WSeTe [Pm] (-1% biaxial strain in the (001) plane) was studied in PBE+D3(BJ), where its a-axis length equals 6.034 Å, its b equals 3.335 Å, its cell parameter along the c axis equals 13.59 Å, its mass density equals 9.523 g cm⁻³, its mean nearest-neighbor separation equals 2.629 Å and its shortest Te nearest-neighbour distance equals 2.701 Å.
Within GGA-PBEsol, Si2CGe [P3m1] (+0.8% uniaxial strain along [11-20]) (remark: doubtful) is found to have an E_strain of 0.111 meV/atom.
Within GGA-PBEsol, Ba2La2MnO6 [I4/mmm] (-1% uniaxial strain along [110]) is found to have a largest local magnetic moment (spin contribution) of 3.445 Bohr magnetons, an E_strain of 0.761 meV/atom and a stress along the uniaxial loading direction (positive for tension) of -1.380 GPa.
BaSrHgAs2 [P3m1] (+4.5% uniaxial strain along [1-100]) was studied in GGA-PBEsol, where its cell volume per atom equals 30.1 Å³/atom.
Cs2HgSe2 [Pbam] was studied in GGA-PBE, where its directionally averaged hole effective mass (harmonic mean) equals 3.103 m_0.
Sn7Ge [P-43m] (+0.75% biaxial strain in the (110) plane) was studied in PET-OMAD-S (machine-learned potential), where its cell volume per atom equals 33.5 Å³/atom.
Within PET-OMAD-S (machine-learned potential), CdMg3S2Se2 [P3m1] is found to have an E_f of -1.14 eV atom⁻¹.
Within GGA-PBE, Sc4YN5 [I4/mmm] is found to have a mass density of 4.606 g cm⁻³, a mean nearest-neighbor separation of 2.228 Å, an a-axis length of 3.263 Å, a cell parameter along the c axis of 22.94 Å and a mean bond length between the Y site and its 6 nearest neighbours of 2.343 Å.
Within LDA, SeBr4 [P212121] is found to have a cell volume per atom of 26.5 Å³/atom. Measurements on SeBr4 (P31c) find a volume of 34.18 Å³/atom (diffraction).
Within GGA-PBEsol, Ge2SiN4 [I-42d] (-2.25% biaxial strain in the (100) plane, other dimensions held) is found to have an E_strain of 16.68 meV/atom and a mean in-plane stress σ∥ (positive = tensile) of -11.30 GPa.
Within r²SCAN, Pb2Se2VO8Cl [P2_1] (at 2 GPa) is found to have a longest O–X distance (X = first-shell neighbor) of 1.966 Å and a ΔV/V of -3.849 %.
Within rev-vdW-DF2, TaMoSe2Te2 [P3m1] is found to have an a-axis length of 3.489 Å, a cell parameter along the c axis of 13.51 Å, a mass density of 8.043 g cm⁻³, a mean nearest-neighbor separation of 2.642 Å, a shortest Te nearest-neighbour distance of 2.735 Å and a longest Te–X distance (X = first-shell neighbor) of 2.794 Å.